{"formula": "Ni2Sr2O5", "sg": "#123", "xc": "DFT-PBE", "ρ_calc [g/cm^3]": 5.516, "average distance from each atom to its closest neighbor [angstrom]": 2.025, "unit cell dimension a [angstrom]": 5.558, "unit-cell parameter c [angstrom]": 3.631, "average Ni-site bond length (first coordination sphere) [angstrom]": 1.935}
{"formula": "Ni2GeO4F2", "sg": "#62", "xc": "DFT-r2SCAN", "volume per atom [Å^3/atom]": 10}
{"formula": "TaW2MoP4", "sg": "Amm2", "xc": "PW91", "remark": "doubtful: it includes the strain energy of another functional's geometry", "formation energy per atom [eV per atom]": -0.6}
{"formula": "BaBrI", "sg": "#216", "case": "at p = 8 GPa", "xc": "DFT-HSE06", "calculated Eg [eV]": 5.0, "experimental value": "BaBrI (Pnma) at ambient pressure: band gap = 5.58 eV (measured exciton peak)"}
{"formula": "FeNaCs2F6", "sg": "#225", "case": "-4.5% (001) biaxial strain", "xc": "DFT (LDA)", "calculated Eg [eV]": 1.3}
{"formula": "Ge2SiN4", "sg": "#6", "case": "+2% (001) biaxial strain", "xc": "PBE+D3(BJ)", "hole effective mass (harmonic mean over directions) [mₑ]": 1.364}
{"formula": "Li5In3O4", "sg": "#12", "xc": "DFT-PBE", "average of the 2 shortest interatomic distances from the Li site [angstrom]": 1.880}
{"formula": "MoWCr2N4", "sg": "#156", "case": "-3% (0001) biaxial strain", "xc": "DFT-PBEsol", "DOS within ~0.2 eV of EF [states/eV per atom]": 0.519}
{"formula": "NbW2TiSi4", "sg": "#25", "xc": "PET-MAD-S 1.6 (machine-learned potential)", "remark": "doubtful: it relaxed to a cell whose proportions differ from the given one's by over 8%; without LO-TO splitting", "highest phonon wavenumber at q = 0 (without LO–TO splitting) [cm-1]": 445}
{"formula": "Fe8MoW3", "sg": "#156", "case": "-1% (10-10) biaxial strain", "xc": "EAM (force field)", "E_strain [meV atom⁻¹]": 3.227, "mean in-plane stress (negative in compression) [GPa]": -4.048}
{"formula": "WMoSe4", "case": "sheet", "xc": "DFT-PBE", "hole effective mass (harmonic mean over directions) [mₑ]": 0.540}
{"formula": "B20 NiSi", "case": "+0.8% (001) biaxial strain", "xc": "DFT-PBE", "calculated Eg [eV]": 0.0, "experimental value": "unstrained NiSi (Pnma): band gap = 0 eV (metallic, no gap)"}
{"formula": "SnGe5", "sg": "#12", "case": "-1% (001) biaxial strain", "xc": "DFT-PBE", "longest center-to-vertex distance in the Sn coordination polyhedron [angstrom]": 2.676, "strain perpendicular to the (001) plane [%]": 0.709}
{"formula": "BiSb2Se3", "sg": "P3m1", "xc": "PBE+D3(BJ)", "volume per atom [Å^3/atom]": 28}
{"formula": "fcc Cu", "xc": "DFT-PBEsol", "DOS within ~0.2 eV of EF [states/eV per atom]": 0.297, "mean Fermi velocity ⟨vF⟩ [10⁵ m/s]": 10.96, "Hill shear modulus [GPa]": 58.58, "Young's modulus E in the Hill approximation [GPa]": 157.1, "elastic constant C11 [GPa]": 204.4, "elastic constant C12 [GPa]": 144.6, "experimental value": "shear modulus = 45 GPa (fcc), Young's modulus = 117 GPa (fcc), C11 = 170 GPa (fcc), C12 = 121 GPa (fcc, single crystal)"}
{"formula": "Mg3Se2Te", "sg": "#156", "case": "+0.75% (0001) biaxial strain", "xc": "PET-OMat-S (machine-learned potential)", "E_strain [meV atom⁻¹]": 0.685, "mean in-plane stress (negative in compression) [GPa]": 0.493}
{"formula": "Y3Ni13B2", "sg": "P6/mmm", "case": "+1.5% biaxial strain in the (0001) plane", "xc": "DFT-PBEsol", "net spin moment [μ_B/atom]": 0.1, "experimental value": "unstrained Y3Ni13B2 (phase not stated): saturation moment per atom = 0.0139 μB (5 K, in 5 T, weak ferromagnetism)"}
{"formula": "GeS", "case": "2D sheet, in-plane εxx = εyy = +1%", "xc": "MACE-MPA-0 (machine-learned potential)", "softest optical mode frequency at q = 0 (negative if unstable) [cm-1]": 82.03}
{"formula": "SnNa4O4", "sg": "#2", "case": "under uniaxial strain of +2% in the [001] direction", "xc": "DFT-PBE", "longest center-to-vertex distance in the O coordination polyhedron [angstrom]": 2.010, "average Poisson strain [%]": -0.578}
{"formula": "Ta7Ti", "sg": "#10", "xc": "DFT-PBE", "volume per atom [Å^3/atom]": 18}
{"formula": "Al2TlCAs", "sg": "#99", "case": "+2% (001) biaxial strain", "xc": "DFT-PBEsol", "strain perpendicular to the (001) plane [%]": -2.180}
{"formula": "TiGeO4", "sg": "#216", "case": "at p = 1.5 GPa", "xc": "B3PW91", "calculated minimum direct energy gap [eV]": 6.543}
{"formula": "Mg2CdZnS4", "sg": "Pm", "case": "+0.75% biaxial strain in the (010) plane", "xc": "DFT-PBEsol", "calculated minimum direct energy gap [eV]": 1.931}
{"formula": "BaPd2PAs", "sg": "P4mm", "xc": "DFT-PBEsol", "volume per atom [Å^3/atom]": 21}
{"formula": "Y3Ga2ScN6", "sg": "#12", "xc": "DFT-PBEsol", "softest optical mode frequency at q = 0 (negative if unstable) [cm-1]": 62.11}
{"formula": "TaScO4", "sg": "#115", "xc": "SevenNet-l3i5+D3(BJ) (machine-learned potential)", "volume per atom [Å^3/atom]": 10}
{"formula": "ZrN", "sg": "P63/mmc", "xc": "DFT-r2SCAN", "DOS within ~0.2 eV of EF [states/eV per atom]": 0.328}
{"formula": "Zn5SSe3Te", "sg": "Imm2", "case": "+3% biaxial strain in the (001) plane", "xc": "DFT-HSE06", "calculated minimum direct energy gap [eV]": 2.229}
{"formula": "GaV4S8", "sg": "#216", "case": "under uniaxial strain of +2.4% in the [001] direction", "xc": "DFT-r2SCAN", "net spin moment [μ_B/atom]": 0.4, "experimental value": "unstrained GaV4S8 (F-43m): saturation moment per atom = 0.062 μB"}
{"formula": "Nb4C3Si", "sg": "#194", "xc": "DFT-PBEsol", "DOS within ~0.4 eV of EF [states/eV per atom]": 0.409}
{"formula": "Ni2AuPb", "sg": "Fm-3m", "xc": "PW91", "DOS within ~0.2 eV of EF [states/eV per atom]": 0.617, "mean Fermi velocity ⟨vF⟩ [10⁵ m/s]": 5.744}
{"formula": "La4Mn3FeSi4", "sg": "Pmm2", "case": "+3% biaxial strain in the (001) plane", "xc": "LAK", "net spin moment [μ_B/atom]": 0.9}